Computed values

Task: estimate the SevenNet-l3i5 (machine-learned potential) result for WTiC (R3m) (remark: doubtful: the cell is unstable against strain in DFT).
Answer: elastic stiffness c44 53.38 GPa, Voigt-Reuss-Hill Poisson ratio ν_VRH 0.359, speed of sound (longitudinal, polycrystalline) 5.343 km/s, transverse elastic wave velocity in the polycrystal 2.506 km/s and θ_D from the mean sound velocity 360.6 K

Task: estimate the PET-MAD-S 1.6 (machine-learned potential) result for BeZnS2 (P3m1).
Answer: elastic stiffness c44 38.82 GPa, Voigt-Reuss-Hill Poisson ratio ν_VRH 0.270, speed of sound (longitudinal, polycrystalline) 6.524 km/s, transverse elastic wave velocity in the polycrystal 3.662 km/s and θ_D from the mean sound velocity 471.7 K

Task: estimate the DFT (PBEsol) result for scheelite-type CaMoO4 (I41/a).
Answer: elastic stiffness c44 33.00 GPa, Voigt-Reuss-Hill Poisson ratio ν_VRH 0.306, speed of sound (longitudinal, polycrystalline) 5.498 km/s, transverse elastic wave velocity in the polycrystal 2.905 km/s and θ_D from the mean sound velocity 413.4 K
In experiments on it, the C44 is 36.74 GPa (tetragonal, single crystal, 298 K), the Poisson's ratio is 0.286 (tetragonal, single crystal, 298 K, Hill average of single-crystal constants, adiabatic, ultrasonic pulse), the longitudinal speed of sound is 5.601 km/s (tetragonal, single crystal, 298 K, Hill average of single-crystal constants, adiabatic, ultrasonic pulse), the transverse speed of sound is 3.066 km/s (tetragonal, single crystal, 298 K, Hill average of single-crystal constants, adiabatic, ultrasonic pulse) and the Debye temperature is 432.8 K (298 K, from elastic constants, Hill average from single-crystal elastic constants, ultrasonic pulse).

Task: estimate the DFT (PBEsol) result for tetragonal rutile tin(IV) oxide.
Answer: elastic stiffness c44 88.27 GPa and Voigt-Reuss-Hill Poisson ratio ν_VRH 0.301
Measurements on it find a C44 of 103 GPa (single crystal, ultrasonic pulse superposition) and a Poisson's ratio of 0.29 (298 K).

Task: estimate the PET-OMat-S (machine-learned potential) result for Al3AsSb2 (I-4m2).
Answer: elastic stiffness c44 40.36 GPa, Voigt-Reuss-Hill Poisson ratio ν_VRH 0.254, empirical-model Hv 4.760 GPa, speed of sound (longitudinal, polycrystalline) 4.913 km/s, transverse elastic wave velocity in the polycrystal 2.820 km/s and θ_D from the mean sound velocity 307.5 K

Task: estimate the r2SCAN meta-GGA result for CaF2-type PtGa2.
Answer: elastic stiffness c44 30.48 GPa, free-carrier plasma energy averaged over all directions 8.454 eV, direction-averaged resistivity scaling figure of merit (ρ_0λ) 8.157 10⁻¹⁶ Ω m², Voigt-Reuss-Hill Poisson ratio ν_VRH 0.417, speed of sound (longitudinal, polycrystalline) 3.930 km/s and transverse elastic wave velocity in the polycrystal 1.480 km/s

Q: What does DFT (PBEsol) give for B2 AuZn (Pm-3m)?
A: The elastic stiffness c44 is 57.89 GPa and the Voigt-Reuss-Hill Poisson ratio ν_VRH is 0.425.
In the lab, it shows a C44 of 66.6 GPa (single crystal, 0 K, resonant ultrasound spectroscopy).

Q: What does r2SCAN meta-GGA give for TiPtAl2 (P3m1)?
A: The elastic stiffness c44 is 59.66 GPa, the Voigt-Reuss-Hill Poisson ratio ν_VRH is 0.314, the speed of sound (longitudinal, polycrystalline) is 5.207 km/s, the transverse elastic wave velocity in the polycrystal is 2.713 km/s and the θ_D from the mean sound velocity is 361.3 K.

Task: estimate the PET-OMat-S (machine-learned potential) result for NbMo2CN2 (P-6m2).
Answer: elastic stiffness c44 198.5 GPa, Voigt-Reuss-Hill Poisson ratio ν_VRH 0.241, speed of sound (longitudinal, polycrystalline) 8.561 km/s, transverse elastic wave velocity in the polycrystal 5.000 km/s and θ_D from the mean sound velocity 752.7 K

Task: estimate the DFT (PBEsol) result for CsCl-type YAg.
Answer: elastic stiffness c44 38.18 GPa, Voigt-Reuss-Hill Poisson ratio ν_VRH 0.329, speed of sound (longitudinal, polycrystalline) 4.013 km/s, transverse elastic wave velocity in the polycrystal 2.028 km/s and θ_D from the mean sound velocity 238.1 K
As measured, it has a C44 of 37.2 GPa (300 K, experiment quoted from Morris et al. 2004).

Task: estimate the EAM (force field) result for W3Ta (P42/mmc).
Answer: elastic stiffness c44 88.45 GPa, Voigt-Reuss-Hill Poisson ratio ν_VRH 0.300, speed of sound (longitudinal, polycrystalline) 4.667 km/s, transverse elastic wave velocity in the polycrystal 2.492 km/s and θ_D from the mean sound velocity 321.9 K

Q: What does SevenNet-0 (machine-learned potential) give for AgCuAl3 (P3m1)?
A: The elastic stiffness c44 is 14.69 GPa, the Voigt-Reuss-Hill Poisson ratio ν_VRH is 0.457, the speed of sound (longitudinal, polycrystalline) is 4.533 km/s, the transverse elastic wave velocity in the polycrystal is 1.270 km/s and the θ_D from the mean sound velocity is 169.0 K.